DFT results

PtS4Ta in P2/m
functional: PET-OMat-S (machine-learned potential)
remark: doubtful: it includes the strain energy of another functional's geometry
energy of formation: -0.6 eV/atom

palladium disulfide (PdS2) in Pbca, -1.6% biaxial strain in the (001) plane
functional: PBE+D3(BJ)
lattice constant a: 5.422 Å
lattice constant b: 5.487 Å
lattice constant c: 7.360 Å
density: 5.174 g/cm³
mean distance to the nearest neighbour: 2.158 Å
shortest distance from Pd to its first shell of neighbours: 2.313 Å
experimental value: PdS2 (Pbca): a = 5.46, b = 5.541, c = 7.531 Å (diffraction, on the paper's own axes); unstrained PdS2 (Pbca): density = 4.75 g/cm³

NiPdPtRu in Pmmm
functional: vdW-DF-cx
density of states within about 0.2 eV of the Fermi level: 1.534 states/eV per atom
mean Fermi velocity: 2.990 10⁵ m/s

AgCu3O2 in R-3m
functional: r2SCAN+rVV10
elastic constant C13: 86.79 GPa
elastic constant C33: 113.2 GPa
elastic constant C44: 4.46 GPa
Poisson's ratio (Hill average): 0.452
longitudinal speed of sound in a polycrystal: 3.950 km/s
transverse speed of sound in a polycrystal: 1.169 km/s

AlIn2PSb2 in Imm2
functional: PBEsol
energy of formation: -0.1 eV/atom

In4GaPAs4 in R3m, -1.2% uniaxial strain along [0001]
functional: PBEsol
energy relative to the unstrained cell: 1.209 meV/atom
uniaxial stress, positive in tension: -1.188 GPa

rock-salt titanium nitride
functional: PBE
remark: doubtful; without LO-TO splitting
top optical phonon: 508 cm-1

Ga6TeSe2S3, sheet, +0.8% uniaxial strain along a shortest lattice vector
functional: r2SCAN
mean electron mass: 0.20 m_e

MgO in Fm-3m, -2.4% uniaxial strain along [111], other dimensions held
functional: LDA
lowest optical phonon at the zone centre (negative if imaginary): 435.4 cm⁻¹
mean electronic relative permittivity: 3.073
long-wavelength refractive index (mean over directions): 1.753
birefringence (extraordinary less ordinary index): -0.009
experimental value: unstrained MgO (periclase, Fm-3m): refractive index = 1.73 (single crystal, visible); unstrained MgO (rocksalt, Fm-3m): electronic permittivity = 2.95 (single crystal, 295 K, infrared reflectance)

TiTa2 in P-3m1
functional: r2SCAN
density of states within about 0.2 eV of the Fermi level: 1.454 states/eV per atom

beta-Ge3N4 in P63/m, started as P63/m
functional: PET-OMAD-S (machine-learned potential)
energy of formation: -0.2 eV/atom
experimental value: Ge3N4 (phase not stated): formation enthalpy = -61.9 kJ/mol (298 K)

Bi2InGaO6 in P-6m2
functional: PBE
volume: 15 Å³/atom

Li2NdSm in Fm-3m
functional: PBEsol
energy of formation: 0.2 eV/atom

Fe5Co6Pt2Cu in P4mm
functional: optB88-vdW
net moment: 1.7 μB/atom

CuAu-type copper indium sulfide
functional: LDA+U
calculated smallest direct gap: 0.323 eV
experimental value: CuInS2 (chalcopyrite, I-42d): band gap = 1.5 eV

O6Sr2TiZr in Amm2
functional: PBEsol
remark: doubtful
hole mass (harmonic mean over directions): 1.387 m_e

N5Sc3Y2 in C2/m, +1.5% biaxial strain in the (001) plane
functional: PBEsol
volume: 13 Å³/atom

lanthanum lutetium oxide (LaLuO3) in P-3m1
functional: PBEsol
bulk modulus: 144 GPa

CdPbSeTe in R3m, at 1.5 GPa
functional: HSE06
calculated smallest direct gap: 1.280 eV

PtS2Se2Ti in P3m1
functional: PBE+D3(BJ)
energy of formation: -0.8 eV/atom

Ga2Sb4Se6Te3, sheet, +4% biaxial strain in its plane
functional: PBE+D3
remark: doubtful
ionization energy: 4.9 eV

BiIn2Sb in P4mm, at 6 GPa
functional: PBE+D3+SOC
density of states at the Fermi level: 0.356 states/eV per atom
mean Fermi velocity: 6.063 10⁵ m/s

Hf5NbN6 in C2/m, +2% uniaxial strain along [100]
functional: PBEsol
longest distance from N to its first shell of neighbours: 2.303 Å
mean transverse strain: -0.497 %

rock-salt BaS in Fm-3m
functional: PBEsol
volume: 32 Å³/atom
experimental value: volume = 32.58 Å³/atom (diffraction)